{"formula": "Y2In3Al3N8", "sg": "P-4", "case": "neutral Y vacancy (site 2 of 2), 32-atom cell", "xc": "HSE", "calculated widest gap in the density of states around EF [eV]": 0.800, "net magnetic moment of the simulation cell (spin only) [μB]": 3, "maximum local spin moment [μB]": 0.591}
{"formula": "Pd₂AuSi₄", "sg": "No. 166", "case": "Ge-for-Si substitution (Ge_Si) (7-fold site), 1 out of 28", "xc": "AM05", "DOS within ~0.4 eV of EF [states/eV per atom]": 0.313}
{"formula": "W6IrCo", "sg": "Pm-3", "xc": "GGA-PBEsol", "unit cell dimension a [Å]": 4.923}
{"formula": "Mg2GeO4", "sg": "Fddd", "case": "(001) surface, 13.5 Å film", "xc": "HSE", "valence band maximum below the vacuum level [eV]": 7.8}
{"formula": "D019 Ti3Sn", "sg": "P63/mmc", "case": "Pb substituting for Sn, 25% Pb", "xc": "r²SCAN", "DOS within ~0.4 eV of EF [states/eV per atom]": 1.129}
{"formula": "SiC", "sg": "P3m1", "case": "Co substituting for Si (site 4 of 5), 1 in 20", "xc": "r2SCAN+rVV10", "substitution energy E_sub [eV]": 3.9}
{"formula": "MgNi2O5", "sg": "C2221", "xc": "GGA-PBEsol", "maximum local spin moment [μB]": 0.712}
{"formula": "Pt2Au2Cu3", "sg": "P-1", "xc": "LDA", "calculated bandgap [eV]": 0.0}
{"formula": "BaZn₂Sb₂(101̄1) surface", "sg": "No. 164", "case": "slab thickness = 10.5 Å", "xc": "r²SCAN", "valence band maximum below the vacuum level [eV]": 3.8}
{"formula": "TiRuO3", "sg": "P21/m", "case": "(110) surface, 10.8 Å film", "xc": "SOGGA", "valence band maximum below the vacuum level [eV]": 4.8}
{"formula": "IrSF", "sg": "No. 156", "case": "2D slab, 1 ML", "xc": "MS2", "remark": "doubtful: it includes the strain energy of another functional's geometry", "enthalpy of formation [eV per atom]": -0.7}
{"formula": "In₃Al₂PAs₄", "sg": "No. 44", "case": "Sn-for-As substitution (Sn_As) (site 4 of 4), 1 out of 20", "xc": "WC", "remark": "doubtful", "net magnetic moment of the simulation cell (spin only) [μB]": 0.256, "maximum local spin moment [μB]": 0.030}
{"formula": "Bi₂Sb₄SeTe₈", "sg": "No. 12", "case": "2D slab, 1 ML", "xc": "PBEsol+D3(BJ)", "electron affinity χ [eV]": 4.5}
{"formula": "AgIn4", "sg": "I4/m", "case": "(001) surface, 9.8 Å film", "xc": "GGA-PBEsol", "remark": "doubtful: the cells may differ in a second way, such as a distortion that only some of them made, so their differences needn't come from the stated change", "surface energy σ [J/m^2]": 0.3}
{"formula": "TiGe", "case": "(001) film, about 9 Å thick, with Hf for the outermost Ti", "xc": "r²SCAN", "DOS within ~0.2 eV of EF [states/eV per atom]": 0.329}
{"formula": "Sr₂MnO₃Cl(100) surface", "sg": "No. 129", "case": "slab thickness = 9.6 Å", "xc": "r²SCAN", "DOS within ~0.2 eV of EF [states/eV per atom]": 0.100, "spin polarisation near the Fermi level [%]": 100, "maximum local spin moment [μB]": 3.421}
{"formula": "CaAg2GeS4", "sg": "I222", "case": "(100) surface, 6.8 Å film", "xc": "HSE", "valence band maximum below the vacuum level [eV]": 6.4}
{"formula": "Ti4Al3", "sg": "Cmmm", "case": "Si substituting for Al, 1 in 12", "xc": "AM05", "DOS within ~0.4 eV of EF [states/eV per atom]": 0.683}
{"formula": "cubic perovskite SrTiO₃", "case": "As-for-O substitution (As_O), 1 out of 24", "xc": "r2SCAN+rVV10", "remark": "doubtful: the cell's symmetry or starting geometry may have kept it from a lower structure", "calculated widest gap in the density of states around EF [eV]": 0.603, "calculated energy gap between occupied and unoccupied states [eV]": 0.000, "measured": "undoped SrTiO3 (Pm-3m): band gap = 3.2 eV (powder, photoelectrochemical photocurrent spectrum)"}
{"formula": "stannite-type CuZn₂InS₄(100) surface", "case": "slab thickness = 10.8 Å", "xc": "r²SCAN", "average distance from each atom to its closest neighbor [Å]": 2.318, "z_max − z_min of the slab's atomic positions [Å]": 10.71, "shortest interatomic contact [Å]": 2.158}
{"formula": "Sc₄InGeC₂", "sg": "No. 187", "xc": "LDA", "remark": "doubtful: it includes the strain energy of another functional's geometry", "enthalpy of formation [eV per atom]": -0.7}
{"formula": "Pb2SnSeTe2", "sg": "P3m1", "case": "neutral Se-on-Sn antisite, 24-atom cell, from the pure elements", "xc": "HSE", "remark": "doubtful: it includes the strain energy of another functional's geometry", "E_form [eV]": 2.1}
{"formula": "BaPtZn3", "sg": "I4mm", "case": "(100) surface, 6.6 Å film", "xc": "HSE", "calculated bandgap [eV]": 0.0}
{"formula": "Hf₂MoPd(110) surface", "sg": "No. 123", "case": "slab thickness = 4.7 Å", "xc": "r2SCAN+SOC", "DOS within ~0.2 eV of EF [states/eV per atom]": 1.109}